Task: estimate the DFT-PBE result for Mn$_4$Ta$_4$Si$_7$ (space group I4/mmm, no. 139).
Answer: E$_{form}$ -0.5 eV/atom

Q: What does SevenNet-l3i5 (machine-learned potential) give for GeSiO4 (space group Cmmm) (on the lattice of TiSiO4)?
A: The lowest ω$_{opt}$(Γ) (< 0 if imaginary) is 208.4 1/cm.

Experiment gives Zn0.5Cd0.5Se (alloy, F-43m) a band gap of 2.1 eV (experimental value quoted from Adachi's 2009 compilation).
Task: estimate the DFT-HSE06 result for ordered Zn$_{0.5}$Cd$_{0.5}$Se (space group P3m1, no. 156).
Answer: calculated min. direct gap 1.647 eV

Task: estimate the DFT (LDA) result for MnCo$_6$Pt (space group P4/mmm, no. 123) ((100) in-plane biaxial strain of +1.5%).
Answer: net spin moment 1.1 μ_B/atom

Q: What does SevenNet-l3i5 (machine-learned potential) give for LuPt$_4$P$_2$ (space group P4$_2$/mnm, no. 136)?
A: The E$_{form}$ is -0.8 eV/atom.

Q: What does rigid-ion Morse (force field) give for TiSiO$_4$ (space group F-43m, no. 216) (ε$_{biax}$ = +1.5% in the (001) plane, all other strains zero)?
A: The strain energy per atom is 6.255 meV/atom and the mean in-plane stress σ$_∥$ (positive = tensile) is 3.241 GPa.

Task: estimate the revPBE result for Sr2TiRuO6 (space group I4/m).
Answer: near-Fermi-level density of states (DOS, window half-width ≈ 0.2 eV) 0.597 states/eV per atom

Task: estimate the PET-OMAD-S (machine-learned potential) result for PbZnSSe (space group Pmm2, no. 25).
Answer: lowest ω$_{opt}$(Γ) (< 0 if imaginary) -97.69 1/cm

Task: estimate the DFT-PBE result for 8H-ZnS (space group P63mc) (+1.5% uniaxial strain along [0001]).
Answer: mean ε$_{trans}$ -0.333 %

In experiments on Fe0.5Ni0.5 (alloy, Fm-3m), the saturation moment per atom is 1.69 μB (experimental value quoted from Swartzendruber et al.).
Task: estimate the DFT-PBEsol result for NiFe (space group Pm-3m, no. 221).
Answer: net spin moment 1.7 μ_B/atom

Q: What does DFT-PBEsol give for HfMo2N3 (space group Immm)?
A: The E$_{form}$ is -0.9 eV/atom.

Q: What does PBE+D3(BJ) give for SbTaAs$_2$Cl$_2$ (space group P3m1, no. 156) (at p = 4 GPa)?
A: The unit cell dimension a is 3.392 Å, the c is 12.47 Å, the ρ is 6.996 g/cm³, the mean NN distance is 2.663 Å, the smallest first-neighbour distance of antimony is 2.709 Å and the d$_{max}$ from Sb to its first coordination shell is 2.908 Å.

Task: estimate the DFT-r2SCAN result for Cu$_2$FeF$_4$ (space group P4$_1$22, no. 91).
Answer: net spin moment 0.0 μ_B/atom

Task: estimate the PBE+U result for CaCr2Nb2O9 (space group Aea2).
Answer: E$_{form}$ -2.8 eV/atom

Q: What does DFT-r2SCAN give for Ta$_4$Nb$_2$N$_3$ (space group C2/m, no. 12) (remark: doubtful: it includes the strain energy of another functional's geometry)?
A: The E$_{form}$ is -1.0 eV/atom.

Task: estimate the r2SCAN+rVV10 result for Nd2PdO4 (space group I4/mmm).
Answer: net spin moment 0.0 μ_B/atom

Task: estimate the DFT-PBEsol result for TiNbN$_2$ (space group P4/mmm, no. 123) (remark: doubtful).
Answer: mean carrier speed at the Fermi energy 7.692 10⁵ m/s

Task: estimate the optB88-vdW result for ordered Ca$_{0.5}$Sr$_{0.5}$ZrO$_3$ (space group P4/mmm, no. 123) (at p = 10 GPa).
Answer: calculated band-gap energy 3.4 eV

Q: What does DFT-PBE give for Li$_2$NbBiO$_6$ (space group R3, no. 146)?
A: The average volume per atom is 12 Å3/atom.

Task: estimate the DFT-PBEsol result for AuAgIn (space group R3m) (remark: doubtful).
Answer: mean carrier speed at the Fermi energy 9.823 10⁵ m/s

Task: estimate the DFT-PBE result for CoGa$_2$ (space group P4/mmm, no. 123) (constrained to the AgGa$_2$ lattice).
Answer: near-Fermi-level density of states (DOS, window half-width ≈ 0.2 eV) 0.686 states/eV per atom, mean carrier speed at the Fermi energy 4.229 10⁵ m/s, DOS spin polarization near E$_F$ 15.89 % and highest spin moment of any atom 0.508 μB

Task: estimate the SevenNet-0 (machine-learned potential) result for In2VCS (space group P-6m2).
Answer: average volume per atom 19 Å3/atom

Task: estimate the PET-OMat-S (machine-learned potential) result for SnGe5N8 (space group R-3m) (+2% uniaxial strain along [1-100], other dimensions held).
Answer: strain energy per atom 5.332 meV/atom and uniaxial stress (tension positive) 7.814 GPa

Q: What does rev-vdW-DF2 give for TiMo$_2$PtTe$_8$ (space group Pmm2, no. 25)?
A: The E$_{form}$ is -0.3 eV/atom.

Experiment gives unstrained MnCl2 (R-3m) a bulk modulus of 17.8 GPa.
Task: estimate the r2SCAN+rVV10 result for MnCl$_2$ (space group R-3m, no. 166) (constrained to the CoCl$_2$ lattice).
Answer: bulk elastic modulus 43 GPa

Task: estimate the HSE06@PBE result for InGaAlP$_3$ (space group Imm2, no. 44) ((001) in-plane biaxial strain of +2%).
Answer: calculated min. direct gap 2.124 eV

Q: What does SCAN give for PtPdNi$_2$Si$_4$ (space group Pm, no. 6) ((100) in-plane biaxial strain of -1%)?
A: The near-Fermi-level density of states (DOS, window half-width ≈ 0.2 eV) is 0.252 states/eV per atom.

Q: What does GLLB-SC give for Mo4Se3Te5 (space group P3m1) (+2.25% shear strain between [1-100] and [0001])?
A: The calculated min. direct gap is 0.829 eV.

Q: What does SevenNet-l3i5 (machine-learned potential) give for Hf$_3$Ru$_2$N$_5$ (space group Immm, no. 71)?
A: The E$_{form}$ is -0.9 eV/atom.

Task: estimate the HSE06@PBE result for an ultrathin sheet of ordered W$_{0.5}$Mo$_{0.5}$Te$_2$ (under an in-plane biaxial strain of +1.2%).
Answer: calculated min. direct gap 1.439 eV

Q: What does DFT-r2SCAN give for B$_3$Al$_3$N$_5$P (space group P3m1, no. 156)?
A: The ρ is 3.109 g/cm³, the mean NN distance is 1.703 Å, the unit cell dimension a is 2.775 Å, the c is 17.16 Å and the average first-shell bond length around the B site is 1.659 Å.

Task: estimate the DFT-PBE result for ordered In$_{0.5}$Ga$_{0.25}$Al$_{0.25}$Sb (space group Pmm2, no. 25).
Answer: ρ 5.079 g/cm³ and mean NN distance 2.753 Å